Q: What does GGA-PBE give for nickel aluminum boride (NiAlB) (Pnma)?
A: The average volume per atom is 10.0 Å³/atom.

Q: What does GGA-PBE give for Sr2GdInS4 (I4/mmm)?
A: The average volume per atom is 26.9 Å³/atom.

Q: What does HSE give for NaZnAlAs2 (I-4m2)?
A: The calculated min. direct gap is 1.51 eV.

Q: What does HSE give for lithium lanthanum germanide (LiLaGe) (Pnma)?
A: The average volume per atom is 23.2 Å³/atom.

Task: estimate the r2SCAN+rVV10 result for cesium platinum sulfide (Cs2Pt3S4) (Fmmm).
Answer: density ρ 6.90 g/cm3, signed distance to the hull of all other phases (positive above) -18 meV/atom and atomization energy per atom 4.46 eV atom⁻¹

Q: What does r2SCAN0 give for Cs2SiF6 (Fm-3m)?
A: The average volume per atom is 19.3 Å³/atom.
Measurements on it find a volume of 19.52 Å³/atom (diffraction).

Task: estimate the r²SCAN result for Sr2HfGeO6 (I4/m).
Answer: density ρ 7.05 g/cm3, signed distance to the hull of all other phases (positive above) 7 meV/atom and atomization energy per atom 6.17 eV atom⁻¹

Q: What does r2SCAN+rVV10 with independent particles and HSE06's gap, where absorption reaches 1 per μm give for Na3AgS2 (Ibam) (gap: HSE06, wavelength: 2000, thickness: 500) (remark: by direct transitions alone, 0.50 eV above the indirect gap)?
A: The E(α = 1 μm⁻¹) is 3.80 eV.

Q: What does r²SCAN give for SrNi5 (P6/mmm)?
A: The minimum plasma frequency over all directions is 3.98 eV, the maximum plasma frequency over all directions is 4.41 eV, the root-mean-square Fermi speed ⟨v_F²⟩^(1/2) is 3.19 10⁵ m/s, the bulk resistivity times mean free path, ρ_0λ is 11.3 10⁻¹⁶ Ω m², the ρ_0λ along the optimal transport axis is 9.7 10⁻¹⁶ Ω m² and the ρ_0λ along the worst transport axis is 12.3 10⁻¹⁶ Ω m².

Q: What does HSE give for KB2PO6 (P2_1)?
A: The calculated min. direct gap is 8.18 eV.

Task: estimate the r²SCAN result for the (011) surface of B19 AuCd (Pmma).
Answer: specific surface energy 0.70 J/m^2

Task: estimate the r²SCAN result for rhenium ruthenium boride (ReRu2B3) (I4_1md).
Answer: bulk modulus 335 GPa

Q: What does GGA-PBE give for Li3OCl (Pm-3m)?
A: The magnetic moment is 0.00 μB per atom.

Q: What does r2SCAN+rVV10 give for SiCCl2F6 (P21)?
A: The magnetic moment is 0.00 μB per atom.

Q: What does r2SCAN+rVV10 give for Tl2TeSe4 (Cmcm)?
A: The elastic shear modulus is 11 GPa and the elastic modulus (E) is 29 GPa.

Q: What does r2SCAN+rVV10 give for manganese iron oxide (Mn2Fe6O11) (P2)?
A: The max. atomic moment is 3.70 μB, the saturation magnetization is 0.00 T and the energy of the lowest non-ferromagnetic order relative to the ferromagnetic state is -252 meV per magnetic atom.

Task: estimate the r2SCAN+rVV10 result for Y7Te8I5 (Imm2).
Answer: average volume per atom 43.0 Å³/atom

Task: estimate the the Hubbard-I limit (on PBEsol, with multiplets scaled to measurement) result for barium europium hafnium oxide (BaEu2HfO6) (C2/m).
Answer: valence-band-to-4f charge-transfer energy 3.1 eV and Ln valence from DFT+Hubbard-I 3

Q: What does r²SCAN give for Ca2Co3O8 (R-3m)?
A: The average volume per atom is 11.1 Å³/atom.

Task: estimate the r²SCAN result for intermetallic MnNi2Cu (P4/mmm).
Answer: enthalpy of formation -0.13 eV atom⁻¹

Task: estimate the GGA-PBE result for barium ytterbium telluride (BaYbTe2) (R-3m).
Answer: density ρ 6.31 g/cm3, signed distance to the hull of all other phases (positive above) 24 meV/atom, atomization energy per atom 3.75 eV atom⁻¹ and D(E_F) 0.59 per eV per atom

Task: estimate the r2SCAN+U result for mercury nickel tungsten oxide (Hg2NiWO6) (P-1).
Answer: average volume per atom 14.7 Å³/atom

Q: What does r2SCAN+U give for Sr2ScMoO6 (P-1)?
A: The enthalpy of formation is -3.12 eV atom⁻¹.

Task: estimate the r²SCAN result for aragonite-type strontium carbonate.
Answer: clamped-ion permittivity ε_∞ computed with the r2SCAN functional 2.67

Q: What does r²SCAN give for intermetallic LuNiIn (P-62m)?
A: The average volume per atom is 19.0 Å³/atom.

Q: What does r²SCAN give for KVO2F (Pmm2)?
A: The enthalpy of formation is -2.69 eV atom⁻¹.

Task: estimate the r²SCAN result for matlockite-type lanthanum oxychloride.
Answer: average volume per atom 19.6 Å³/atom
When it is measured, the volume is 19.47 Å³/atom (293 K, diffraction).

Q: What does PBE disordered spins, mean field give for manganese iron antimonide (Mn4FeSb5) (C2/c) (transition: Curie)?
A: The mean-field estimate of the Curie point from a disordered-spin calculation is 599 K.

Task: estimate the r²SCAN result for AuP (I41/acd).
Answer: density ρ 7.55 g/cm3, signed distance to the hull of all other phases (positive above) 110 meV/atom and atomization energy per atom 3.45 eV atom⁻¹

Q: What does GGA-PBE give for Cs3TlTeS (P-1)?
A: The magnetic moment is 0.00 μB per atom.

Q: What does HSE give for TlCu3S2 (P-42m)?
A: The calculated band gap is 2.10 eV.

Task: estimate the HSE result for strontium beryllium nitride (SrBe2N2) (I4/mcm).
Answer: calculated band gap 3.06 eV